Computed values

Within r2SCAN+D3(BJ), KNbO3 in #148 is found to have a cell volume per atom of 15.0 Å³ per atom. When KNbO3 (P4mm) is measured, the volume is 12.98 Å³/atom (diffraction).
Zr2RhNiCu2Al2 in P-4m2 was studied in PET-OMat-S (machine-learned potential), where its cell volume per atom equals 15.2 Å³ per atom.
Within DFT-r2SCAN, zinc-blende SiGe (+1.5% uniaxial strain along [110]) is found to have a cell volume per atom of 21.5 Å³ per atom.
Within MACE-MPA-0 (machine-learned potential), CaSnO3 in #148 is found to have a cell volume per atom of 13.9 Å³ per atom. As measured, it has a volume of 13.29 Å³/atom (diffraction).
MgPt2In in #63 was studied in HISS, where its cell volume per atom equals 16.5 Å³ per atom.
V5Pt3 in #115 was studied in DFT-r2SCAN, where its cell volume per atom equals 14.0 Å³ per atom.
Li3YSb2 in #164 was studied in DFT-PBEsol, where its cell volume per atom equals 20.5 Å³ per atom.
Within SevenNet-l3i5 (machine-learned potential), Ag2PdS2 in #36 (remark: doubtful: it relaxed to a cell whose proportions differ from the given one's by over 8%) is found to have a cell volume per atom of 20.2 Å³ per atom.
rock-salt TiC in Fm-3m (+1% uniaxial strain along [111]) was studied in DFT-HSE06, where its cell volume per atom equals 10.0 Å³ per atom. Experiment gives unstrained TiC (Fm-3m) a volume of 10.13 Å³/atom (diffraction).
Within mBEEF, ScPdP in #216 is found to have a cell volume per atom of 17.8 Å³ per atom.
Within DFT-HSE06, CdTl2SiSe4 in #121 is found to have a cell volume per atom of 27.9 Å³ per atom.
Within DFT-PBEsol, Sn3SiGe4 in #38 (+0.5% biaxial strain in the (100) plane) is found to have a cell volume per atom of 26.9 Å³ per atom.